DFT results

[PBE] La2ScTiO6 in P4/mmm, no. 123 (remark: doubtful): largest spin moment on one atom = 0.285 μB
[PBE] HfZrO4 in Pmmn, +1.6% biaxial strain in the (001) plane: longest distance from Hf to its first shell of neighbours = 2.083 Å, strain normal to the (001) plane = -0.595 %
[PBEsol] Si4GeC3 in P-43m, +2% biaxial strain in the (001) plane: volume = 13.0 Å³/atom
[PBE] InGa2BP4 in P3m1, no. 156, P3m1 order with 30% unlike pairs: energy relative to the P3m1 order with 20% unlike pairs = -0.483 meV/atom
[PET-OMAD-S (machine-learned potential)] HfSi5N8 in Pm, no. 6: energy of formation = -1.20 eV/atom
[PBEsol] Pt3Zn in Pm-3m, no. 221, on the lattice of Pt3Sn: elastic constant C44 = 61.89 GPa, Poisson's ratio (Hill average) = 0.342, longitudinal speed of sound in a polycrystal = 3.478 km/s, transverse speed of sound in a polycrystal = 1.703 km/s, elastic Debye temperature = 225.6 K
[PBE+D3(BJ)] In8Se5S3 in P3m1: volume = 28.1 Å³/atom
[revPBE] rhombohedral double perovskite Ba2LaIrO6, +1.2% biaxial strain in the (0001) plane: density of states within about 0.2 eV of the Fermi level = 0.376 states/eV per atom, spin polarisation near the Fermi level = -93.02 %, largest spin moment on one atom = 1.150 μB
[MACE-MPA-0 (machine-learned potential)] Mn3GaN in Pm-3m, no. 221, +1.5% biaxial strain in the (001) plane, other dimensions held: energy relative to the unstrained cell = 4.522 meV/atom, mean in-plane stress, positive in tension = 4.252 GPa
[PBE] TaVC2 in P-6m2, no. 187, +2% uniaxial strain along [0001]: density of states within about 0.2 eV of the Fermi level = 0.502 states/eV per atom, energy relative to the unstrained cell = 4.226 meV/atom, uniaxial stress, positive in tension = 7.107 GPa
[RPBE] PbSi4C5 in P3m1, no. 156: hole mass (harmonic mean over directions) = 0.614 m_e
[rev-vdW-DF2] WMoTe4 in P-6m2, no. 187: energy of formation = -0.15 eV/atom
[PBEsol] paraelectric LiNbO3, at 3 GPa: calculated band gap = 2.61 eV; vs experiment: LiNbO3 (trigonal, R3c) at ambient pressure: band gap = 4.2 eV (single crystal)
[PBE] Ru2PtNi in P4mm, -2.4% biaxial strain in the (001) plane: density of states within about 0.2 eV of the Fermi level = 1.166 states/eV per atom, mean Fermi velocity = 3.889 10⁵ m/s, energy relative to the unstrained cell = 22.19 meV/atom, mean in-plane stress, positive in tension = -11.41 GPa
[revTPSS] IrPt in Pm-3m: density of states within about 0.2 eV of the Fermi level = 1.480 states/eV per atom, mean Fermi velocity = 3.682 10⁵ m/s, energy relative to the Cmmm structure = 179.2 meV/atom
[PBEsol] RhCo3 in P-6m2, no. 187, +2.4% uniaxial strain along [0001]: lattice constant a = 2.537 Å, lattice constant c = 8.222 Å, density = 10.13 g/cm³, mean distance to the nearest neighbour = 2.476 Å, shortest distance from Co to its first shell of neighbours = 2.456 Å, longest distance from Co to its first shell of neighbours = 2.593 Å
[PW91] ZrSiO4 in Cmmm, no. 65, at 6 GPa: volume = 10.3 Å³/atom; vs experiment: ZrSiO4 (I41/amd) at ambient pressure: volume = 10.95 Å³/atom (diffraction)
[PBEsol] HfVSi4 in Amm2, no. 38, +4.5% shear strain between [100] and [010]: density of states within about 0.2 eV of the Fermi level = 0.561 states/eV per atom, energy relative to the unstrained cell = 10.16 meV/atom, shear stress = 5.087 GPa
[PBE] Ti4NbN5 in Immm (remark: doubtful: it includes the strain energy of another functional's geometry): energy of formation = -1.59 eV/atom
[PBE] Hf4Fe6CoGe6 in Im-3m, no. 229: largest spin moment on one atom = 0.990 μB
[r²SCAN] KNaH2S2 in Pm, -0.5% biaxial strain in the (001) plane: energy relative to the unstrained cell = 0.111 meV/atom, mean in-plane stress, positive in tension = -0.182 GPa
[LDA] face-centered cubic Ni, +1.6% uniaxial strain along [001], other dimensions held: density of states within about 0.2 eV of the Fermi level = 1.718 states/eV per atom, mean Fermi velocity = 2.764 10⁵ m/s, spin polarisation near the Fermi level = -79.12 %, largest spin moment on one atom = 0.643 μB; vs experiment: unstrained Ni (Fm-3m): ordered moment = 0.62 μB (for Ni, neutron scattering)
[PBE] Sc4Ga3AlN8 in Pm, no. 6: calculated smallest direct gap = 2.680 eV
[PBEsol] CaCl2, freestanding sheet: calculated smallest direct gap = 6.002 eV
[LDA] rutile HfO2 in P42/mnm, no. 136 (remark: doubtful): bulk modulus = 243 GPa; vs experiment: HfO2 (PbCl2 type, Pnma): bulk modulus = 340 GPa
[r²SCAN] GeSi3C4 in Cm, no. 8: volume = 10.9 Å³/atom
[PBEsol] InSc2N3 in Immm, no. 71: calculated band gap = 1.07 eV
[WC] GaAlP2 in P-4m2, no. 115: volume = 20.5 Å³/atom
[SevenNet-l3i5 (machine-learned potential)] In4P2AsSb in Pmm2, no. 25: volume = 29.6 Å³/atom
[HSEsol] wurtzite GaN in P63mc: calculated band gap = 2.93 eV; vs experiment: band gap = 3.44 eV (direct)
[PW91] AuCuSn2 in P-3m1, no. 164, +3% biaxial strain in the (0001) plane: volume = 22.5 Å³/atom
[AM05] Au2S in Pn-3m, no. 224, at 1.5 GPa: lowest optical phonon at the zone centre (negative if imaginary) = 19.36 cm⁻¹